Within DFT (PBEsol), the (010) surface of V6Si5 (Ibam) is found to have a work function Φ of 4.52 eV.
Within r2SCAN meta-GGA, LiCd2InS4 (Cm) is found to have a bulk elastic modulus of 48 GPa.
Within r²SCAN+rVV10, Ni2SnSe3 (P-3m1) is found to have a bulk elastic modulus of 67 GPa.
diamond-cubic Ge (Fd-3m) (no spin) was studied in r2SCAN meta-GGA, where its V/N equals 22.8 Å³/atom. Experimentally, Ge (Fd-3m) has a volume of 22.64 Å³/atom (298 K, diffraction).
Ni2Ge3O8 (C2/m) was studied in r2SCAN meta-GGA, where its crystallographic density Dx equals 5.83 g/cm³, its formation energy ΔEcp relative to the most competing phases equals 83 meV/atom and its E_coh equals 4.92 eV atom⁻¹.
Within r2SCAN meta-GGA, alpha-NaVO3 is found to have a self-trapping energy EST for electrons of 0.69 eV and a depth of the electron polaron state below the conduction band minimum of 1.61 eV.
A (100) slab of CsOsO3N (Pnma) was studied in r2SCAN meta-GGA, where its surface energy equals 0.16 J/m2.
Within r2SCAN meta-GGA, a (10-11) slab of LaNi4B (P6/mmm) (no spin) is found to have a surface energy of 1.75 J/m2.
A (100) slab of Tl2PbZrSe4 (C2/c) was studied in r2SCAN meta-GGA (remark: may be polar), where its surface energy equals 0.58 J/m2.
A (311) slab of YMgCu4 (F-43m) was studied in r2SCAN meta-GGA, where its surface energy equals 1.44 J/m2.
A neutral oxygen monovacancy (VO) in calcite-type ScBO3 (R-3c) was studied in r2SCAN meta-GGA, where its vacancy-induced change in total magnetic moment equals 0.00 Bohr magnetons.
Within r2SCAN meta-GGA, Ac4GeTe3 (Cmmm) is found to have a net spin moment of 0.00 Bohr magnetons per atom.
LaPO4 (P6222) was studied in r²SCAN+rVV10, where its E_f equals -3.30 eV atom⁻¹. As measured, LaPO4 (P21/c) has a formation enthalpy of -1994 kJ/mol, or -3.445 eV/atom (powder, 298 K, oxide melt solution calorimetry).
Within optB86b-vdW, Pd2S3 (Pmmn) is found to have an interlayer slip barrier per unit area of 4.06 meV/Å².
Within the study of a defect in DD-RSH-CAM (with r²SCAN's lattice and size correction), zinc in an interstitial position (Zn_i) in Bi3InO6 (R-3) is found to have a DD-RSH-CAM donor ionization energy of 1.09 eV and a DD-RSH-CAM depth of the defect's deepest level from the nearer band edge of 1.09 eV.
CaLa12Ag3Ge4S28 (P3) was studied in r²SCANh, where its computed band gap Eg equals 0.66 eV.
Rb2LiGaF6 (R-3m) was studied in r2SCAN meta-GGA, where its crystallographic density Dx equals 4.30 g/cm³, its formation energy ΔEcp relative to the most competing phases equals -18 meV/atom and its E_coh equals 4.22 eV atom⁻¹.
Hf5ZrC5 (Cm) was studied in r2SCAN meta-GGA, where its crystallographic density Dx equals 11.45 g/cm³, its formation energy ΔEcp relative to the most competing phases equals 2 meV/atom, its E_coh equals 7.90 eV atom⁻¹ and its total DOS at the Fermi energy equals 0.21 per eV per atom.
Within r²SCAN+rVV10, NiGa15Si8Te8 (C2) is found to have a V/N of 24.9 Å³/atom.
Y2NiGaSn5 (Amm2) was studied in DFT (PBEsol), where its average formation energy E_f for a vacancy set equals 1.19 eV.
Within r2SCAN meta-GGA, a (10-11) slab of nickeline (NiAs) (P63/mmc) (no spin) is found to have a work function Φ of 4.92 eV.
AgSn3Se4 (Cmmm) was studied in r²SCAN+rVV10, where its computed band gap Eg equals 0.00 eV.
Within r²SCAN+rVV10, Sr2Pd2Si (C2/c) is found to have a bulk elastic modulus of 59 GPa.
A (110) slab of Ag7CuCr8Hf8S32 (Fmm2) was studied in r2SCAN meta-GGA, where its surface energy equals 0.63 J/m2.